Calculated properties

Zr2SSe3 [P-3m1], P-3m1-ordered, unlike-pair fraction 25%
functional: GFN1-xTB (tight binding)
remark: doubtful: it relaxed to a cell whose proportions differ from the given one's by over 8%
K0: 42 GPa

Ir
functional: DFT (r2SCAN)
K0: 378 GPa
experimental value: bulk modulus = 357 GPa

anatase-type SnO2 [I41/amd]
functional: DFT (PBEsol)
K0: 152 GPa
experimental value: SnO2 (P42/mnm): bulk modulus = 212.3 GPa (adiabatic)

TaMo6 [Fmmm]
functional: PET-MAD-S 1.6 (machine-learned potential)
K0: 174 GPa

SiGe [P3m1]
functional: DFT (PBE)
K0: 75 GPa

cubic NbN
functional: DFT (PBE)
K0: 311 GPa
experimental value: bulk modulus = 319 GPa (on a polycrystal)

Cu2InGaO4 [P-3m1]
functional: MACE-MPA-0 (machine-learned potential)
K0: 129 GPa

GeBiSbS4 [R3m]
functional: DFT (LDA)
K0: 49 GPa

CrIn2O4 [Fd-3m]
functional: MACE-MPA-0 (machine-learned potential)
remark: not the ground state
K0: 112 GPa

In2Al2As2SbP [P1], P1-ordered, unlike-pair fraction 67%
functional: MACE-MPA-0 (machine-learned potential)
K0: 61 GPa

Al5P2As3 [R3m]
functional: MACE-MPA-0+D3(BJ) (machine-learned potential)
K0: 93 GPa

ZnSnO3 [R3m]
functional: MACE-MPA-0+D3(BJ) (machine-learned potential)
K0: 163 GPa

PdAg7 [Pmm2]
functional: EAM (force field)
K0: 107 GPa

wurtzite BP
functional: DFT (PBE)
K0: 162 GPa
experimental value: BP (zincblende, F-43m): bulk modulus = 170 GPa

bct Sn [I4/mmm]
functional: DFT (LDA)
K0: 55 GPa
experimental value: bulk modulus = 56.65 GPa (body-centered tetragonal, high-pressure phase, extrapolated to zero pressure, diamond anvil XRD)

In5BP6 [Cm]
functional: DFT (PBEsol)
K0: 75 GPa

InVCSn [P3m1]
functional: PET-OMat-S (machine-learned potential)
K0: 60 GPa

Cs2LiLaF6 [Fm-3m]
functional: DFT (PBEsol)
K0: 35 GPa

NiAg [R-3m]
functional: MACE-MPA-0 (machine-learned potential)
K0: 123 GPa

alpha-LiAlO2 [R-3m]
functional: DFT (PBEsol)
K0: 142 GPa

LiLu4GaS8 [F-43m]
functional: PET-OMat-S (machine-learned potential)
K0: 56 GPa

Sn2GeSiO8 [Cmm2]
functional: MACE-MPA-0 (machine-learned potential)
K0: 200 GPa

Bi-V
functional: PET-MAD-S 1.6 (machine-learned potential)
K0: 56 GPa
experimental value: Bi (R-3m): bulk modulus = 31.5 GPa (298 K, isothermal)

Hg3SeTe2 [P3m1]
functional: DFT (PBEsol)
K0: 44 GPa

CuCd2GaS4 [I-42m]
functional: DFT (PBE)
K0: 62 GPa

CsCl-type RuHf
functional: DFT (LDA)
K0: 228 GPa

TiSiO4 [F-43m], relaxed from F-43m
functional: DFT (PBEsol)
K0: 116 GPa

rock-salt NbC [Fm-3m]
functional: AM05
K0: 319 GPa
experimental value: bulk modulus = 311 GPa (NaCl type)

Pd2GeSi [P21/m]
functional: MACE-MPA-0 (machine-learned potential)
K0: 125 GPa

BaSr3 [Fm-3m]
functional: DFT (r2SCAN)
K0: 11 GPa

Re2MoO9 [Cmmm]
functional: PET-OMAD-S (machine-learned potential)
K0: 181 GPa

MgCdSe2 [R3m]
functional: DFT (PBE)
K0: 45 GPa